Calculated properties

r²SCAN gives CrVBeO4 [P21/c, #14] a theoretical gap between occupied and unoccupied bands at the sampled k-points (may overestimate the band gap, reported as 0 below 0.1 eV) of 0.79 eV.

SevenNet-l3i5 (machine-learned potential) predicts that Ni2IrSi6 [I4/mmm, #139] has a compression modulus of 166 GPa.

PBE predicts that PdPtCoMn [Pmm2, #25] has a volume of 14 Å3/atom.

rVV10 predicts that a sheet of HfZrSe4 (+1% uniaxial strain along a shortest lattice vector) has a hole effective mass m_h* harmonically averaged over directions of 0.159 m_e.

r²SCAN predicts that Cr2RuO6 [P42/mnm, #136] has a magnetic moment per atom of 0.0 μB per atom.

r²SCAN gives cubic BaTiO3 [Pm-3m] a lowest optical phonon frequency at Γ (imaginary shown as negative) of -224.7 cm-1, an average electronic part of the relative permittivity of 6.043, a direction-averaged n(0) of 2.458 and a birefringence n_∥ − n_⊥ relative to the optic axis of 0.000. Experimentally, it has a refractive index of 2.4 (cubic, single crystal, approximate, above Curie point, interferometry). Experimentally, BaTiO3 (tetragonal perovskite, P4mm) has an electronic permittivity of 5.3 (single crystal, ellipsometry). Experimentally, BaTiO3 (tetragonal, P4mm) has a size of the birefringence of 0.055 (single crystal, at 589 nm, 298 K, optically negative, nc < na).

PBE+D3(BJ) predicts that a 2D form of ordered In0.75Ga0.25Te (+1.5% biaxial strain in its plane) has an ionisation energy of 5.3 eV.

PBE+U predicts that Mn3NiLi2O8 [R-3m, #166] has a largest on-site spin moment of 3.160 Bohr magnetons. In the lab, LiNi0.5Mn1.5O4 (cation-ordered cubic spinel, P4332) shows an ordered moment of 2.8 μB (for Mn, 5 K, neutron powder diffraction).